DFT results

When Sm4Ni7Ge6 (space group Im-3m) is calculated with DFT (PBE), the lattice constant a is 8.313 angstrom.
When InSbSe3 (space group R3m) (+1.5% biaxial strain in the (0001) plane) is calculated with MACE-MPA-0+D3(BJ) (machine-learned potential), the min. optical phonon freq. at Γ (imag. as negative) is 41.10 cm^-1.
We ran DFT (PBE) on HfSiO<sub>4</sub> (space group R-3m) (under an applied pressure of 8 GPa) and found that its lattice constant a is 5.366 angstrom, its unit-cell parameter c is 30.39 angstrom, its volumetric mass density is 3.558 g cm⁻³, its mean nearest-neighbour distance is 1.715 angstrom and its average distance from the Hf site to its 4 nearest neighbors is 1.884 angstrom. Experiment gives HfSiO4 (hafnon, zircon type, I41/amd) at ambient pressure a density of 7 g/cm³.
When ilmenite-type ZnSiO<sub>3</sub> is calculated with vdW-DF2, the volume is 10 Å³ per atom. Experiment gives ZnSiO3 (C2/c) a volume of 11.05 Å³/atom (diffraction).
When a two-dimensional (2D) nanosheet of Ga<sub>2</sub>In<sub>2</sub>SSe<sub>3</sub> is calculated with DFT (PBEsol), the calculated min. direct gap is 1.744 eV.
When Mo<sub>2</sub>W<sub>2</sub>S<sub>7</sub>Se (space group Cm) (under biaxial strain of +1.2% in the (100) plane) is calculated with PBE+D3(BJ), the hole effective mass m<sub>h</sub>* harmonically averaged over directions is 0.654 mₑ, the total energy per atom referenced to zero strain is 4.377 meV/atom and the direction-averaged in-plane stress σ<sub>ip</sub> (positive for tension) is 3.245 GPa.
When BiNaTeSe (space group P3m1) (17% unlike-species pairs, P3m1 ordering) is calculated with DFT (PBE), the volume is 38 Å³ per atom.
When AlAuK<sub>2</sub>I<sub>6</sub> (space group P4/mmm) (under an applied pressure of 2 GPa) is calculated with DFT (PBE), the volume is 36 Å³ per atom.
We ran DFT (PBEsol) on MnLi<sub>2</sub>F<sub>6</sub> (space group P-3m1) and found that its volume is 10 Å³ per atom. Experiment gives MnLi2F6 (P-3m1) a volume of 10.44 Å³/atom (diffraction).
We ran DFT (PBE) on AlMn<sub>6</sub>Si (space group Pm-3) and found that its formation energy from the elements is -0.2 eV atom⁻¹.
When Al<sub>3</sub>NiCoIr (space group P3m1) is calculated with SCAN, the magnetic moment per atom is 0.3 Bohr magnetons per atom.
When Co<sub>12</sub>Li<sub>2</sub>P<sub>7</sub> (space group P-6) is calculated with DFT (PBE), the formation energy from the elements is -0.7 eV atom⁻¹.